First-principles data

rhombohedral Te3 Y2 (R3̄m)
functional: HSE06+D3
theoretical smallest direct band-gap energy Eg,dir: 2.03 eV
theoretical band gap including spin-orbit coupling: 0.95 eV
mass density: 5.78 g/cm³
formation energy ΔEcp relative to the most competing phases: 110 meV per atom

Li6BaCa3P2N8 (P21/c)
functional: hybrid DFT (HSE06)
theoretical smallest direct band-gap energy Eg,dir: 2.72 eV
theoretical band gap including spin-orbit coupling: 2.52 eV

orthorhombic Ir1 P1 Si1 (Pmn2₁)
functional: DFT (r2SCAN)
theoretical smallest direct band-gap energy Eg,dir: 0.76 eV

tetragonal As1 Be1 Na1 O4 (I4̄)
functional: hybrid DFT (HSE06)
theoretical smallest direct band-gap energy Eg,dir: 6.77 eV

orthorhombic Al1 As2 Ga1 (Pna2₁)
functional: hybrid DFT (HSE06)
theoretical smallest direct band-gap energy Eg,dir: 1.98 eV
theoretical band gap including spin-orbit coupling: 1.86 eV

tetragonal Ga2 Ge1 S4 Se4 Zn3 (P4̄)
functional: hybrid DFT (HSE06)
theoretical smallest direct band-gap energy Eg,dir: 2.22 eV
theoretical band gap including spin-orbit coupling: 2.03 eV

monoclinic Gd1 O12 Sc2 Y2 Zr1 (Cm)
functional: hybrid DFT (HSE06)
theoretical smallest direct band-gap energy Eg,dir: 5.26 eV

orthorhombic B1 Ga2 Li2 Na1 O6 (Cmc2₁)
functional: hybrid DFT (HSE06)
theoretical smallest direct band-gap energy Eg,dir: 4.17 eV
theoretical band gap including spin-orbit coupling: 4.17 eV

In3BO6 (Pnma)
functional: hybrid DFT (HSE06)
theoretical smallest direct band-gap energy Eg,dir: 3.35 eV
theoretical band gap including spin-orbit coupling: 3.20 eV

chalcopyrite CuBS₂
functional: hybrid DFT (HSE06)
theoretical smallest direct band-gap energy Eg,dir: 2.74 eV
measured: optical gap = 3.61 eV (at an unstated temperature, by diffuse reflectance, on a powder)

tetragonal Be1 Cu2 Te4 Ti1 (P4̄2m)
functional: hybrid DFT (HSE06)
theoretical smallest direct band-gap energy Eg,dir: 1.88 eV
theoretical band gap including spin-orbit coupling: 1.72 eV
mass density: 5.49 g/cm³
formation energy ΔEcp relative to the most competing phases: 1 meV per atom

SnIrI5 (P21)
functional: hybrid DFT (HSE06)
theoretical smallest direct band-gap energy Eg,dir: 2.49 eV